| Formula | Symmetry | Case | observed | Method | Remark | Result |
|---|---|---|---|---|---|---|
| Pb2TiO3F2 | No. 129 | - | - | HSE06 | - | mean atomic volume 14.5 A^3/atom |
| As2S2Se | R-3m | - | - | r²SCAN+D3(BJ) | doubtful | electron effective mass m* 0.19 m₀ |
| C19H14F6N2 | P-1 | at 1 GPa | C19H14F6N2 (P-1) at ambient pressure: volume = 10.38 Å³/atom (90 K, diffraction) | LDA | - | mean atomic volume 8.8 A^3/atom |
| Sc4PtAg3 | P4/mmm | - | - | HSE06 | - | formation energy per atom -0.57 eV/atom |
| Sc3Sb2Te | No. 15 | - | - | r²SCAN | - | average DOS within approximately ±0.4 eV of the Fermi level 0.442 states/eV per atom; relative energy E_rel (reference: Immm ordering) -0.168 meV per atom |
| CaAt2 | No. 164 | (0001)-plane biaxial strain: +1% | - | r²SCAN+D3(BJ) | - | mean atomic volume 44.1 A^3/atom |
| In2Al3PAs4 | Imm2 | - | - | PBEsol | - | calculated bandgap energy 1.00 eV |
| In2GaSb3 | No. 12 | ordered C2/m structure | - | HSE12s | doubtful: it includes the strain energy of another functional's geometry | relative energy E_rel (reference: Immm ordering) -5.288 meV per atom |
| layered hexagonal MgMoN2 | - | - | - | PBEsol | - | static dielectric constant ε_0 15.3 |
| Ba2IrInO6 | No. 12 | - | - | HSE06 | - | net magnetization 0.20 Bohr magnetons per atom |
| La4Sn2O | No. 139 | - | - | PBEsol | - | formation energy per atom -1.36 eV/atom |
| Si2H2Cl4 | No. 14 | P = 2 GPa | - | HSE06+D3 | - | mean atomic volume 20.6 A^3/atom |